Calculated properties

B1 cadmium sulfide, (001) biaxial strain, ε = +4.5% / DFT-PBEsol / atomic volume 20.9 Å³ per atom; vs measured: unstrained CdS (F-43m): volume = 24.81 Å³/atom (diffraction)
trigonal Co₅Ni₃SiGe₃ (space group P3m1) / DFT-PBEsol / enthalpy of formation -0.30 eV atom⁻¹
TaVO5 (space group I4mm), at 8 GPa / PET-OMat-S (machine-learned potential) / atomic volume 16.6 Å³ per atom; vs measured: TaVO5 (Pnma) at ambient pressure: volume = 16.19 Å³/atom (diffraction)
monoclinic ordered NbAs₀.₅P₁.₅ (space group Cm), -0.75% uniaxial deformation along [001] / DFT-PBE / unit cell dimension a 9.005 Å / b-axis lattice constant 3.314 Å / c 7.604 Å / theoretical density 5.883 g/cm^3 / avg. NN distance rNN 2.513 Å / shortest P nearest-neighbour distance 2.334 Å
monoclinic ordered Ta₀.₆Nb₀.₄C (space group Cm) / MACE-MPA-0 (machine-learned potential) / softest optical mode frequency at q = 0 (negative if unstable) 104.4 1/cm
orthorhombic ordered BeCdSe₁.₅Te₀.₅ (space group Pmm2) / DFT-PBE / softest optical mode frequency at q = 0 (negative if unstable) 42.49 1/cm
TaNbC2 (space group C2/m), C2/m order / DFT-PBE / theoretical density 11.02 g/cm^3 / avg. NN distance rNN 2.223 Å / unit cell dimension a 10.50 Å / b-axis lattice constant 3.169 Å / c 8.942 Å / conventional unit cell angle β 115.2 degrees
tetragonal BaSr₂Sn₃O₉ (space group P4/mmm) / DFT-PBEsol / atomic volume 13.6 Å³ per atom
Mg6CdZnO8 (space group P4/mmm) / DFT-PBEsol (remark: doubtful) / hole effective mass (harmonic mean over directions) 0.638 m_0
rhombohedral AlBiO₃ (space group R-3), (0001) biaxial strain, ε = +1.2% / PBE+D3(BJ) / elastic strain energy 2.592 meV/atom / mean in-plane stress σ∥ (positive = tensile) 2.609 GPa
monoclinic ordered Sn₀.₂₅Ge₀.₇₅Se (space group Pm), -2% uniaxial deformation along [100] / HSE06@PBE / theoretical direct band gap 1.265 eV
orthorhombic Ca₂CuO₃ (dicalcium cuprate) (space group Immm) / DFT-PBEsol / enthalpy of formation -2.27 eV atom⁻¹
tetragonal FeSb₂ (iron diantimonide) (space group I4/mcm), +1% uniaxial deformation along [001] / DFT-PBEsol / atomic volume 18.7 Å³ per atom; vs measured: unstrained FeSb2 (Pnnm): volume = 20.32 Å³/atom (diffraction)
InAs (indium arsenide), uniaxial strain ∥ [111]: +2%, transverse dimensions constant / DFT-r2SCAN (remark: without LO-TO splitting) / highest optical phonon frequency at Γ 205 1/cm; vs measured: unstrained InAs (zinc blende, F-43m): highest zone-centre phonon = 218.7 cm⁻¹ (300 K, micro-Raman backscattering)
rhombohedral PbSnSSe (space group R3m) / PET-OMAD-S (machine-learned potential) / enthalpy of formation -0.49 eV atom⁻¹
tetragonal ordered Ba₀.₅Ca₀.₅F₂ (space group P4/mmm), (001) biaxial strain, ε = +1% / DFT-r2SCAN / strain component in the direction normal to (001) -0.706 %
cubic PdCoNi₂ (space group F-43m) / LAK (remark: doubtful: it includes the strain energy of another functional's geometry) / enthalpy of formation 0.10 eV atom⁻¹
NaSbF6 (space group Fm-3m), +0.8% uniaxial strain along [110] / DFT-PBE (remark: doubtful) / hole effective mass (harmonic mean over directions) 5.315 m_0
trigonal GaAlNP (space group P3m1) / PET-OMAD-S (machine-learned potential) / elastic constant C44 42.88 GPa
monoclinic ordered Hf₀.₅Zr₀.₅SSe (space group Pm), +1.6% uniaxial deformation along [010] / PET-OMat-S+D3(BJ) (machine-learned potential) (remark: without LO-TO splitting) / highest optical phonon frequency at Γ 305 1/cm
rhombohedral CaGa₂SnO₆ (space group R-3), external pressure of 3 GPa / DFT-PBEsol / theoretical direct band gap 3.500 eV
tetragonal NbN (niobium nitride) (space group I4₁md) / DFT-r2SCAN / K0 332 GPa; vs measured: NbN (hexagonal epsilon-NbN, P63/mmc): bulk modulus = 373.3 GPa (ceramic, 300 K, ultrasonic interferometry)
monoclinic TiSnS₄ (space group Pc) / SevenNet-l3i5 (machine-learned potential) (remark: without LO-TO splitting) / highest optical phonon frequency at Γ 322 1/cm
BiSb₃Se₆, atomically thin sheet / AM05 / theoretical direct band gap 0.911 eV
tetragonal In₃PAs₂ (space group I-4m2) / DFT-PBEsol / Voigt–Reuss–Hill shear modulus 27.92 GPa / VRH-averaged elastic modulus E 72.32 GPa / elastic constant C11 102.2 GPa / elastic constant C12 28.03 GPa / elastic constant C13 46.65 GPa / elastic constant C33 82.65 GPa
trigonal NbMoN₂ (space group P-3m1), +3% uniaxial deformation along [0001] / DFT-r2SCAN / density of states N(E) averaged over approximately EF ± 0.2 eV 0.408 states/eV per atom
tetragonal ordered Ba₀.₅Sr₀.₅HfO₃ (space group P4/mmm) / PBE+U / theoretical direct band gap 3.902 eV
rhombohedral ordered ZnSn₀.₅Ge₀.₅O₃ (space group R3), (0001) biaxial strain, ε = +1.2% / DFT (LDA) (remark: doubtful) / elastic strain energy 3.687 meV/atom
ordered Hf₀.₅Ti₀.₅AsBr, atomically thin sheet, under an in-plane biaxial strain of +4% / PET-MAD-S 1.6+D3(BJ) (machine-learned potential) / elastic strain energy 26.02 meV/atom / average in-plane stress σ2D (+ tensile, − compressive) 2.320 N/m
cubic Hf₄CoIr₃Sb₄ (space group P-43m) / MACE-MPA-0 (machine-learned potential) / K0 162 GPa
CoPtSi2 (space group Pmc21), +1.5% biaxial strain in the (001) plane / vdW-DF-cx / density of states N(E) averaged over approximately EF ± 0.2 eV 0.195 states/eV per atom
LiAg2 (space group P6/mmm) / DFT-PBEsol / atomic volume 16.9 Å³ per atom